Computed values

Calculations on TiSi$_2$O$_6$ (space group C222) (at 2 GPa) with DFT-PBEsol yield a calculated E$_g$ (direct) of 4.404 eV.
With GW (G0W0@PBE), we obtain for beta-SnSe (+1.5% biaxial strain in the (010) plane) a calculated E$_g$ (direct) of 0.660 eV. When unstrained SnSe (orthorhombic layered Pmcn, Pnma) is measured, the smallest direct gap is 1.05 eV (300 K, polarised white-light reflection/transmission).
Calculations on a nanosheet of TiHf$_3$SSe$_7$ (+2% biaxial strain in its plane) with DFT (LDA) yield a calculated E$_g$ (direct) of 0.224 eV.
Calculations on CsBC$_7$ (space group Amm2) with HSE06@PBE yield a calculated E$_g$ (direct) of 0.676 eV.